r²SCAN gives the (1 1 0) face of NiTaHf2 (space group P4/mmm, #123) (film thickness 8.8 Å) a theoretical band gap Eg of 0.0 eV.
Experimentally, bulk HgRbSbSe3 (P21/c) has a band gap of 1.7 eV (powder, diffuse reflectance). HSE06 gives the (0 0 1) face of HgRbSbSe3 (space group P2_1/c, #14) (film thickness 8.4 Å) a theoretical band gap Eg of 2.3 eV.
B1WC gives CuSc5Se2S6 (space group R3m, #160) a theoretical band gap Eg of 2.1 eV.
HSE03 predicts that the (1 0 0) face of Ag3PTe4 (space group Pmn2_1, #31) (film thickness 8.6 Å) has a theoretical band gap Eg of 1.4 eV.